Simulation summary

* MgZn4O5 (Cm, No. 8): AM05 (remark: doubtful: it includes the strain energy of another functional's geometry) E_f -1.6 eV per atom
* α-Ge3N4: PET-OMat-S (machine-learned potential) E_f -0.1 eV per atom [observed: Ge3N4 (phase not stated): formation enthalpy -15.1 kcal/mol (298 K)]
* SnPb2Ge3 (I-4m2, No. 119): PBEsol E_f 0.2 eV per atom
* TaWCN (P-6, No. 174): PBEsol E_f -0.5 eV per atom
* Ta3W2C5 (C2/m): PET-OMat-S (machine-learned potential) E_f -0.3 eV per atom
* Ga2Te3 (R-3m): LDA E_f -0.2 eV per atom [observed: Ga2Te3 (F-43m): formation enthalpy -199 kJ/mol, or -0.4125 eV/atom (298 K, calorimetry)]
* BiNi6PO12 (F-43m): PBE+U E_f -1.5 eV per atom
* Ag8Cu3Cr2O10 (Cm): PBE+U E_f -0.7 eV per atom
* Mg3ZnSn2O8 (R-3m, No. 166): AM05 E_f -2.0 eV per atom
* B2 IrAl (Pm-3m): PBE E_f -1.0 eV per atom [observed: formation enthalpy -185 kJ/mol (give or take 0.018, by direct synthesis calorimetry)]
* rock-salt AlAs (Fm-3m): MACE-MPA-0 (machine-learned potential) E_f -0.2 eV per atom [observed: AlAs (F-43m): formation enthalpy -28 kcal/mol]
* LiNbN2 (R-3m, No. 166): PBEsol (remark: doubtful: it includes the strain energy of another functional's geometry) E_f -1.1 eV per atom
* TiNiAl2 (Pmn21, No. 31): PET-OMat-S (machine-learned potential) E_f -0.4 eV per atom
* Mo3C2P (R32, No. 155): r²SCAN (remark: doubtful: it includes the strain energy of another functional's geometry) E_f -0.2 eV per atom
* YScInN3 (Cmmm, No. 65): PBEsol E_f -1.2 eV per atom
* Hf3AlC2 MAX phase: MACE-MPA-0 (machine-learned potential) E_f -0.8 eV per atom
* HfTiO2 (R-3m, No. 166): r²SCAN (remark: doubtful: it includes the strain energy of another functional's geometry) E_f -2.4 eV per atom
* TiNbCN (P4/mmm, No. 123): rev-vdW-DF2 (remark: doubtful: it includes the strain energy of another functional's geometry) E_f -1.2 eV per atom
* PdNi (P-6m2, No. 187), ferromagnetic order: PBE E_f 0.1 eV per atom
* LaSc2RuO6 (R3, No. 146): PBE (remark: doubtful: it includes the strain energy of another functional's geometry) E_f -2.7 eV per atom
* Li2V3NbO8 (R-3m): revPBE (remark: doubtful: it includes the strain energy of another functional's geometry) E_f -2.3 eV per atom
* BaHg2P2 (P-3m1, No. 164): PET-OMat-S (machine-learned potential) E_f -0.4 eV per atom
* InGaPAs (R3m, No. 160): PBE E_f -0.3 eV per atom
* MnFeAl12 (Amm2): PBE E_f -0.2 eV per atom
* Ga3PAsSb (P3m1, No. 156): r²SCAN (remark: doubtful: it includes the strain energy of another functional's geometry) E_f -0.3 eV per atom
* ZrTaNb2N4 (P4/mmm, No. 123): PBEsol E_f -1.4 eV per atom
* Ni2TlS2 (I4/mmm, No. 139): r²SCAN (remark: doubtful: it includes the strain energy of another functional's geometry) E_f -0.4 eV per atom
* AuGaS2 (P-3m1, No. 164): PET-OMat-S (machine-learned potential) E_f -0.1 eV per atom
* Cr4OS3Br4 (Pmm2, No. 25): rev-vdW-DF2 E_f -1.0 eV per atom
* Ca2SiO4 (P21/c, No. 14): MACE-MPA-0 (machine-learned potential) E_f -3.2 eV per atom [observed: formation enthalpy -2307.5 kJ/mol (beta)]
* MoP (P-6m2, No. 187): PET-MAD-S 1.6 (machine-learned potential) E_f -0.7 eV per atom
* LuBiSc2O6 (P4/mmm, No. 123): MACE-MPA-0 (machine-learned potential) E_f -2.6 eV per atom